DFT results

ReSSe in P63mc, #186 was studied in PBE+D3(BJ), where its enthalpy of formation equals -0.26 eV/atom.

ordered Sc0.75Ga0.25N in R-3m, #166 was studied in SevenNet-0 (machine-learned potential), where its volume equals 11.0 A^3/atom.

ordered Ge0.5Si2.5N4 in Pm, #6 (+3% uniaxial strain along [010]) was studied in PBE0@PBE, where its computed E_gap equals 5.63 eV.

GeO6Si2 in C222, #21 (+0.8% uniaxial strain along [100]) was studied in PBEsol, where its computed smallest valence-to-conduction band gap at the same k-point equals 4.662 eV.

ordered In0.5Al1.5O3 in Cm, #8 was studied in PBE, where its enthalpy of formation equals -2.60 eV/atom.

Within SCAN, GaSnV6 in Pm-3, #200 (spins ferromagnetic) is found to have a magnetic moment per atom of 0.34 μB/atom.

InGa4P2Sb3 in R3m (+0.75% biaxial strain in the (0001) plane) was studied in PET-OMat-S (machine-learned potential), where its volume equals 27.7 A^3/atom.

α-boron (-2.4% biaxial strain in the (10-10) plane) was studied in LDA, where its directionally averaged hole effective mass (harmonic mean) equals 0.279 m_0. Experiment gives unstrained B (β-rhombohedral, R-3m) a hole mass of 1.8 m_e.

Within AM05, BN3ScY in Imm2, #44 is found to have an effective mass of electrons of 0.44 m_0.

ordered Sn0.5Ge1.5SiN4 in Pm, #6 (+1.5% shear strain between [001] and [010]) was studied in MACE-MPA-0 (machine-learned potential), where its total energy per atom referenced to zero strain equals 0.464 meV/atom and its τ_shear equals 0.784 GPa.

Within PBE+D3(BJ), BaSn2Zn2 in P4/nmm, #129 (+2% biaxial strain in the (001) plane, other dimensions held) (remark: doubtful) is found to have an electronic density of states near the Fermi level (within about 0.2 eV) of 0.316 states/eV per atom.

An isolated sheet of ordered W0.5Mo0.5S1.25Se0.75 (+3.6% uniaxial strain in its plane, at right angles to a shortest lattice vector) was studied in GFN1-xTB (tight binding), where its directionally averaged hole effective mass (harmonic mean) equals 1.261 m_0, its total energy per atom referenced to zero strain equals 10.58 meV/atom and its uniaxial membrane stress (negative in compression) equals 2.943 N/m.

Within PET-OMat-S (machine-learned potential), Ca3Al2N4 in C2/c (-1% uniaxial strain along [001]) is found to have a volume of 13.5 A^3/atom. Measurements on unstrained Ca3Al2N4 (C2/c) find a volume of 13.42 Å³/atom (293 K, diffraction).

Within LDA, ordered Hf0.5Ti1.5VN3 in Pmm2, #25 is found to have a volume of 9.3 A^3/atom.

Within GW (G0W0 from PBEsol), dicalcium silicide (Ca2Si) in Fm-3m, #225 is found to have a computed E_gap of 1.06 eV. When Ca2Si (Pnma) is measured, the band gap is 0.9 eV (298 K).

PbS2Ta in P63/mmc, #194 (-2.4% biaxial strain in the (0001) plane) was studied in PBE, where its electronic density of states near the Fermi level (within about 0.2 eV) equals 0.347 states/eV per atom and its average in-plane normal stress (+ tensile, − compressive) equals -5.101 GPa.

Within PBE, manganese(II) selenide (MnSe) in Pmc21, #26 (-3% uniaxial strain along [100]) is found to have a magnetic moment per atom of 0.00 μB/atom.

ordered Ga0.5Al0.5Sb in P-4m2, #115 was studied in PET-OMAD-S (machine-learned potential), where its K0 equals 48 GPa.

ferroelectric LN (started as R3c) was studied in PBEsol, where its volume equals 10.5 A^3/atom. As measured, it has a volume of 10.61 Å³/atom (293 K, diffraction).

ordered BiOBr0.5I0.5 in P4mm, #99 was studied in PBE+D3, where its effective mass of electrons equals 0.38 m_0.

Within GFN1-xTB (tight binding), h-boron nitride in P63/mmc, #194 (-2% uniaxial strain along [11-20]) is found to have a volume of 9.1 A^3/atom. In the lab, unstrained BN (P63/mmc) shows a volume of 9.04 Å³/atom (diffraction).

Ga3As2N5 in I-4m2 was studied in LDA (remark: doubtful: it includes the strain energy of another functional's geometry), where its enthalpy of formation equals 0.01 eV/atom.

Within PBEsol, InScN2 in P3m1 (+2% biaxial strain in the (0001) plane) is found to have a lattice parameter a of 3.606 Å, a unit-cell edge length c of 5.288 Å, a volumetric mass density of 5.236 g/cm3, a mean nearest-neighbour (NN) spacing of 2.121 Å, a shortest center-to-vertex distance in the N coordination polyhedron of 2.099 Å and a longest N–neighbour distance in the first coordination sphere of 2.189 Å.

GaInNSb in Pmm2, #25 was studied in PBEsol, where its volume equals 20.6 A^3/atom.

MnNiPdPt in Pmmm, #47 was studied in PBE, where its magnetic moment per atom equals 1.17 μB/atom.

Within PBE+D3(BJ), SbSe4V in P-6m2, #187 is found to have a lattice parameter a of 3.468 Å, a unit-cell edge length c of 12.83 Å, a volumetric mass density of 6.073 g/cm3 and a mean nearest-neighbour (NN) spacing of 2.652 Å.

BrI2Tl3 in P4/mmm, #123 was studied in PET-OMAD-S (machine-learned potential) (remark: without LO-TO splitting), where its maximum zone-center phonon frequency (no LO-TO splitting) equals 93 1/cm.

Within PBEsol, Al2Ga2PSb3 in Amm2 (at 0.5 GPa) is found to have a volume of 26.4 A^3/atom.

Ge2PbSi in P3m1, #156 (-2.25% uniaxial strain along [0001]) was studied in SevenNet-0 (machine-learned potential), where its volume equals 27.6 A^3/atom.

Within PET-OMat-S (machine-learned potential), IrPt3Si4 in Pm, #6 is found to have a lowest optical phonon frequency at Γ (imaginary shown as negative) of 27.37 1/cm.

Within PBE, Be3La2Sb4 in P-6m2, #187 is found to have an electronic density of states near the Fermi level (within about 0.2 eV) of 0.308 states/eV per atom.

C3Si7 in Imm2, #44 was studied in PBE, where its computed E_gap equals 0.00 eV.